PrAlO₃ (praseodymium aluminum oxide) [No. 167] was studied in MS2, where its elastic constant C33 equals 426 GPa, its elastic constant C44 equals 128 GPa and its elastic constant C66 equals 126 GPa.
In the lab, FeNi3 (Pm-3m) shows a C44 of 123 GPa (rectangular parallelepiped resonance). Within vdW-DF-cx, L12 FeNi₃ is found to have an elastic constant C33 of 310 GPa, an elastic constant C44 of 145 GPa and an elastic constant C66 of 145 GPa.
Ba4Ru3O10 [Cmce] was studied in r2SCAN+D3, where its elastic constant C33 equals 168 GPa, its elastic constant C44 equals 52.5 GPa and its elastic constant C66 equals 45.8 GPa.
Within PBE+D3, huntite-type GdFe₃(BO₃)₄ (remark: D3 may have made this false) is found to have an elastic constant C33 of 191 GPa, an elastic constant C44 of 40.0 GPa and an elastic constant C66 of 60.3 GPa.
When ZnS (P63mc) is measured, the C33 is 138 GPa (single crystal, ultrasonic), the C44 is 28.6 GPa and the C66 is 32.4 GPa. Within HSE06+D3, wurtzite ZnS [No. 186] is found to have an elastic constant C33 of 154 GPa, an elastic constant C44 of 28.5 GPa and an elastic constant C66 of 33.4 GPa.
When WSi2 (I4/mmm) is measured, the C33 is 552.3 GPa, the C44 is 211.6 GPa and the C66 is 217.5 GPa. tetragonal WSi₂ was studied in RPBE, where its elastic constant C33 equals 518 GPa, its elastic constant C44 equals 195 GPa and its elastic constant C66 equals 194 GPa.
rhombohedral B₄C [No. 166] was studied in BEEF-vdW, where its elastic constant C33 equals 525 GPa, its elastic constant C44 equals 147 GPa and its elastic constant C66 equals 196 GPa.
Within vdW-DF-cx, orthorhombic GdAlO₃ is found to have an elastic constant C33 of 372 GPa, an elastic constant C44 of 137 GPa and an elastic constant C66 of 151 GPa.
Experimentally, SrO (Fm-3m) has a C44 of 59 GPa (rock salt, single crystal). NaCl-type SrO was studied in revPBE, where its elastic constant C33 equals 144 GPa, its elastic constant C44 equals 53.7 GPa and its elastic constant C66 equals 53.7 GPa.
When NbN (Fm-3m) is measured, the C44 is 117 GPa (295 K, neutron scattering). Within r²SCAN, NbN [Fm-3m] is found to have an elastic constant C33 of 703 GPa, an elastic constant C44 of 73.7 GPa and an elastic constant C66 of 73.7 GPa.
alpha-B₆O was studied in optB86b-vdW, where its elastic constant C33 equals 458 GPa, its elastic constant C44 equals 175 GPa and its elastic constant C66 equals 228 GPa.
Experimentally, YMg (Pm-3m) has a C44 of 39 GPa. CsCl-type YMg was studied in BEEF-vdW, where its elastic constant C33 equals 55.8 GPa, its elastic constant C44 equals 39.3 GPa and its elastic constant C66 equals 39.3 GPa.
Re₂P (rhenium phosphide) [No. 62] was studied in r²SCAN, where its elastic constant C33 equals 524 GPa, its elastic constant C44 equals 221 GPa and its elastic constant C66 equals 188 GPa.
Experimentally, CaMg(CO3)2 (R-3) has a C33 of 112.8 GPa (ultrasonic) and a C44 of 39.8 GPa (ultrasonic). dolomite CaMg(CO₃)₂ was studied in rVV10, where its elastic constant C33 equals 113 GPa, its elastic constant C44 equals 42.0 GPa and its elastic constant C66 equals 67.4 GPa.
In the lab, Mg2Pb (Fm-3m) shows a C44 of 30.9 GPa. Mg2Pb [Fm-3m] was studied in revPBE+D3, where its elastic constant C33 equals 72.3 GPa, its elastic constant C44 equals 31.4 GPa and its elastic constant C66 equals 31.4 GPa.
Bi₂Ge₃O₉ [No. 176] was studied in revPBE, where its elastic constant C33 equals 45.3 GPa, its elastic constant C44 equals 17.7 GPa and its elastic constant C66 equals 33.1 GPa.
Within r2SCAN+rVV10, BaB₆ (barium boride) [No. 221] is found to have an elastic constant C33 of 402 GPa, an elastic constant C44 of 116 GPa and an elastic constant C66 of 116 GPa.
pyrite-type NiS₂ was studied in vdW-DF3-opt2, where its elastic constant C33 equals 159 GPa, its elastic constant C44 equals 56.5 GPa and its elastic constant C66 equals 56.5 GPa.
perovskite SmScO₃ was studied in B3LYP, where its elastic constant C33 equals 294 GPa, its elastic constant C44 equals 86.5 GPa and its elastic constant C66 equals 106 GPa.
Measurements on TmPO4 (I41/amd) find a C44 of 67 GPa (zircon, earlier measurement) and a C66 of 16 GPa (zircon, earlier measurement). xenotime TmPO₄ was studied in vdW-DF2, where its elastic constant C33 equals 350 GPa, its elastic constant C44 equals 77.1 GPa and its elastic constant C66 equals 22.1 GPa.
In the lab, NaAl11O17 (P63/mmc) shows a C33 of 245 GPa (beta alumina, single crystal, inelastic neutron scattering), a C44 of 50 GPa (beta alumina, single crystal, inelastic neutron scattering) and a C66 of 108 GPa (beta alumina, single crystal, optical interferometry). sodium β-alumina (NaAl₁₁O₁₇) was studied in revPBE, where its elastic constant C33 equals 244 GPa, its elastic constant C44 equals 39.9 GPa and its elastic constant C66 equals 90.4 GPa.
Within SCAN, rock-salt CaSe [No. 225] is found to have an elastic constant C33 of 118 GPa, an elastic constant C44 of 29.8 GPa and an elastic constant C66 of 29.8 GPa.
Experiment gives YNi2B2C (I4/mmm) a C33 of 256.1 GPa (77 K, ultrasonic phase method), a C44 of 67 GPa (single crystal, 300 K, ultrasonic time of flight) and a C66 of 142 GPa (single crystal, 300 K, resonant ultrasound spectroscopy). Within RPBE, YNi2B2C [I4/mmm] is found to have an elastic constant C33 of 256 GPa, an elastic constant C44 of 58.8 GPa and an elastic constant C66 of 120 GPa.
β-HfB₂O₅ was studied in B3LYP, where its elastic constant C33 equals 445 GPa, its elastic constant C44 equals 154 GPa and its elastic constant C66 equals 124 GPa.